crystal; space group; system; theory; remark; result; expt.
CuScSe₂; No. 12; -; r2SCAN; -; "shear modulus μ 34 GPa; Young's modulus 86 GPa"; -
CsZn₄P₃; No. 123; -; r2SCAN+rVV10; -; "shear modulus μ 31 GPa; Young's modulus 75 GPa"; -
SrMg2UN4; Fmm2; (101) surface; r2SCAN; -; surface formation energy 0.51 J m-2; -
MgMn₅O₈; No. 119; -; r2SCAN+rVV10; -; "shear modulus μ 53 GPa; Young's modulus 141 GPa"; -
Cs₂GeSe₃; No. 12; (111̄) face; r2SCAN+rVV10; -; surface formation energy 0.20 J m-2; -
La₃Cu₃Bi₄; No. 220; -; derived from AMSET without the carriers' screening of phonons (r2SCAN's bands fitted to HSE06's, with spin-orbit coupling), and from the phonons' Boltzmann equation (r2SCAN); -; n-type zT_max at 600 K with κ_lat extrapolated from 300 K 0.92; -
Ca₃Pd₇Si₄; No. 12; -; r2SCAN; -; "ρ_calc 6.77 g cm⁻³; energy relative to competing phases 42 meV per atom; cohesive energy (E_coh) 4.62 eV/atom; density of states at the Fermi energy 0.43 per eV per atom"; -
Al₂CS; No. 122; -; Boltzmann equation in r2SCAN; -; "off-diagonal share of the lattice thermal conductivity at 300 K from r2SCAN Boltzmann transport 0.40 %; ratio of the largest to the smallest principal lattice thermal conductivity at 300 K calculated with r2SCAN 1.12; smallest principal value of the lattice thermal conductivity tensor at 300 K calculated with the r²SCAN functional 62.2 W/m-K; r2SCAN average phonon linewidth-to-frequency ratio at 300 K 0.3 %; κl,avg (300 K, phonon BTE, r2SCAN) 64.62 W/m-K"; -
CoAl2O4; Fd-3m; -; r2SCAN+U; -; "largest atomic magnetic moment 2.50 Bohr magnetons; Js 0.00 T; energy of the lowest non-ferromagnetic order relative to the ferromagnetic state -11 meV per magnetic atom"; ordered moment 2.4 μB (spinel, powder, for Co, 1.6 K, zero-field 59Co NMR with measured hyperfine coupling)
ferroelectric orthorhombic ZrO₂; -; -; the Bethe-Salpeter equation (on r2SCAN's bands, from G0W0's gap); -; computed first bright exciton energy (based on the G0W0 gap) 5.43 eV; -
FeB-type YPt; Pnma; -; optB86b-vdW; -; "ρ_calc 10.83 g cm⁻³; density of states at the Fermi energy 0.58 per eV per atom"; -
FePd₇; No. 139; -; r2SCAN+rVV10; -; "ρ_calc 11.48 g cm⁻³; energy relative to competing phases 5 meV per atom; cohesive energy (E_coh) 4.60 eV/atom; density of states at the Fermi energy 0.72 per eV per atom"; -
Ca₂AuIn; No. 225; -; r2SCAN; -; incompressibility 46 GPa; -
Na₂PdH₂; No. 139; -; r2SCAN; -; incompressibility 30 GPa; -
Cu₃ScSe₃; No. 148; -; Boltzmann equation in the hybrid HSE06; -; mean phonon Γ/ω (HSE06, 300 K) 10.8 %; -
Mg2ZnAs2; P3m1; -; r2SCAN; -; total (electronic + ionic) dielectric constant 26.1; -
Gd₃CuO₆; No. 65; -; r2SCAN+U; without LO-TO splitting; maximum zone-center phonon frequency (no LO-TO splitting) 628 cm^-1; -
Sr₂Hf₃O₈; No. 12; -; HSE06; -; computed band-gap energy 5.29 eV; -
perovskite LaInO₃; -; -; a photodiode's simulation (drift-diffusion, with HSE06's gap and AMSET on r2SCAN's bands); -; "photodiode 3 dB bandwidth 3.34 GHz; bandwidth-efficiency product (BEP) 3.34 GHz; saturation current density J_sat 478.5 A/cm²; QE at 193 nm 100 %"; -
Nb₃Pd; No. 223; (110) face; r2SCAN; -; surface formation energy 2.59 J m-2; -
Ge(SeO₃)₂; No. 14; -; r2SCANh; -; "computed lowest direct bandgap 5.79 eV; computed band-gap energy (incl. SOC) 5.74 eV; ρ_calc 4.28 g cm⁻³; energy relative to competing phases -54 meV per atom"; band gap 5.27 eV (powder, optical diffuse reflectance), density 4.336 g/cm³ (α, monoclinic, single crystal, X-ray density from lattice parameters)
beta-TaON; P21/c; -; r2SCAN+rVV10; -; net magnetic moment μ 0.00 μB per atom; -
LaRuSi₃; No. 107; -; r2SCAN; -; bulk resistivity at room temperature 27.0 μΩ-cm; -
Mg₃HgTe₄; No. 215; -; r2SCAN with independent particles and G0W0's gap, where absorption reaches 1 per μm; -; photon energy at α = 1 × 10⁴ cm⁻¹ 2.51 eV; -